First-principles data

[r²SCAN] Ra₂AsI [R3̄m, no. 166], -1% [112̄0] uniaxial strain: average volume per atom = 46 Å³ per atom
[LDA] Hg₂Br₃I [Cm, no. 8], 0.5 GPa: theoretical E_g^dir = 1.077 eV
[LDA] CoGe [Pnma, no. 62] (remark: doubtful: it includes the strain energy of another functional's geometry): formation energy from the elements = -0.3 eV/atom
[HISS] Sb2SnSe5 [P1]: theoretical E_g^dir = 2.611 eV
[SevenNet-0 (machine-learned potential)] ZnLa₇ [Fm3̄m, no. 225]: average volume per atom = 34 Å³ per atom
[PBEsol] ZnCd₂SeTe₂ [I4̄m2, no. 119], under +2.4% shear between [001] and [100]: strain energy = 1.277 meV per atom, shear stress component = 0.569 GPa
[r²SCAN+SOC] CsRb3Tl2Ag2Te4 [Pm]: average volume per atom = 39 Å³ per atom
[GAM] Cr₃N [P6₃22, no. 182]: electronic DOS in a window of about ±0.2 eV centered on the Fermi energy = 1.018 states/eV per atom
[LDA] Sn₂Zr [I4/mcm, no. 140], same cell size and shape as NbSn₂: electronic DOS in a window of about ±0.2 eV centered on the Fermi energy = 0.790 states/eV per atom
[r²SCAN0] In5P2As3 [Cm], at 3 GPa: theoretical E_g^dir = 1.928 eV; vs experimental value: In5P2As3 (alloy, F-43m): band gap 0.79 eV (film, 77 K, photoluminescence)
[AM05] CuIn₃Cl₄ [I4̄2m, no. 121] (remark: doubtful: it includes the strain energy of another functional's geometry): formation energy from the elements = -0.6 eV/atom
[PBEsol] SeO2 [P41212]: formation energy from the elements = -0.7 eV/atom; vs experimental value: SeO2 (P42/mbc): formation enthalpy -225.4 kJ/mol (298 K)
[BLYP+U] FeAsO₄ [I4₁md, no. 109]: maximum local spin moment = 4.432 Bohr magnetons; vs experimental value: FeAsO4 (P21/c): ordered moment 4.01 μB (for Fe, 4.2 K, time-of-flight neutron powder diffraction)
[rMS-RPBEl] PbFr₂Cl₄ [I4/mmm, no. 139]: theoretical energy band gap = 3.0 eV
[r²SCAN+D3(BJ)] Zr3S3Se2Te [P3m1], -2.4% biaxial strain in the (0001) plane, other dimensions held: frequency of the lowest Γ-point optical mode (negative values denote imaginary frequencies) = 24.32 cm^-1
[HSEsol] YCsTeSe [R3m, no. 160], same cell size and shape as CsAcTeSe: theoretical E_g^dir = 2.744 eV